Calculated properties

With PBE, we obtain for MnCoNiGe in F-43m a magnetic moment of 1.21 μ_B/atom. When MnCoNiGe (alloy, Fm-3m) is measured, the saturation moment per atom is 1.025 μB (5 K, magnetisation isotherm to 50 kOe).

Calculations on Fe2OSe in No. 166 with r2SCAN yield a magnetic moment of 1.85 μ_B/atom.

Calculations on Fe3Co5 in No. 25 with PBE yield a magnetic moment of 1.97 μ_B/atom.

With LDA, we obtain for CuGaCr2Se6 in No. 146 a magnetic moment of 0.43 μ_B/atom.

With HSE06, we obtain for huntite-type LaFe3B4O12 (+1.5% (0001) biaxial strain) (remark: not the ground state) a magnetic moment of 0.75 μ_B/atom.

With r2SCAN, we obtain for Na2Co3PdO6 in No. 12 a magnetic moment of 0.25 μ_B/atom.

Calculations on FeCoTe2 in Imm2 with PBEsol yield a magnetic moment of 0.38 μ_B/atom.

With PBE, we obtain for W2TiVO8 in No. 71 (-1.2% (001) biaxial strain) (remark: not the ground state) a magnetic moment of 0.19 μ_B/atom.

With r2SCAN, we obtain for Ba3TiV2O9 in No. 164 a magnetic moment of 0.13 μ_B/atom.

Calculations on Mo9NiSi6 in I-42m with PBE yield a magnetic moment of 0.00 μ_B/atom.

With HSE06, we obtain for MnPS4 in No. 12 a magnetic moment of 0.67 μ_B/atom.

Calculations on Pb4Ni2W2O13 in Imm2 with PBE+U yield a magnetic moment of 0.25 μ_B/atom.

With PBEsol, we obtain for NiWO4 in P2/c (spins ferromagnetic) a magnetic moment of 0.33 μ_B/atom.

With PBE, we obtain for MnFe2Pd4Ni5 in No. 25 (+2% (001) biaxial strain) a magnetic moment of 1.20 μ_B/atom.

With PW91, we obtain for Mn6FeNi7 in No. 123 (-4.5% (001) biaxial strain) a magnetic moment of 2.15 μ_B/atom.

Calculations on Mn2Fe2N in No. 51 (+1.5% [010] uniaxial strain) with PBEsol (remark: doubtful) yield a magnetic moment of 0.75 μ_B/atom.

With optB88-vdW, we obtain for cobalt metal in No. 225 a magnetic moment of 1.60 μ_B/atom. Experiment gives it a saturation moment per atom of 1.74 μB (fcc, saturation magnetization).

Calculations on ReCr2O6 in No. 136 with r2SCAN yield a magnetic moment of 0.78 μ_B/atom.

Calculations on SrCa3V2O9 in No. 164 with r2SCAN yield a magnetic moment of 0.00 μ_B/atom.

With r2SCAN, we obtain for vanadium(IV) oxide in No. 26 (at 3 GPa) (remark: not the ground state; doubtful: the cells may differ in a second way, such as a distortion that only some of them made, so their differences needn't come from the stated change) a magnetic moment of 0.02 μ_B/atom.

Calculations on Cr4SeTe3 in No. 99 with PBE+D3(BJ) (remark: not the ground state) yield a magnetic moment of 0.17 μ_B/atom.

Calculations on PrCu3C2 in No. 191 with LAK yield a magnetic moment of 0.37 μ_B/atom.

Calculations on FeZn5O6 in No. 8 with r2SCAN yield a magnetic moment of 0.35 μ_B/atom.

With PBE+U, we obtain for Ag2NiPtO4 in No. 7 a magnetic moment of 0.00 μ_B/atom.

With PBE, we obtain for Mn2Al3Si2 in No. 62 a magnetic moment of 0.28 μ_B/atom.

Calculations on PdNi2 in No. 71 (+0.75% [001] uniaxial strain) with AM05 yield a magnetic moment of 0.58 μ_B/atom.

With PBE+U, we obtain for Sr3MnSi5O14 in No. 150 a magnetic moment of 0.22 μ_B/atom.

Calculations on FePtPdNi in No. 47 with PBEsol yield a magnetic moment of 1.18 μ_B/atom.

Calculations on Fe2PtNi in P2/m (+1.5% uniaxial strain along [010]) with LDA yield a magnetic moment of 1.56 μ_B/atom.

Calculations on TiVP4O14 in No. 1 (-2% (001) biaxial strain) with PBE yield a magnetic moment of 0.05 μ_B/atom.

With LDA, we obtain for ReSSe in No. 187 (in the unit cell of WSSe) a magnetic moment of 0.00 μ_B/atom.

Calculations on FeCo3 in No. 65 (+0.75% [001] uniaxial strain) with PBEsol yield a magnetic moment of 1.82 μ_B/atom.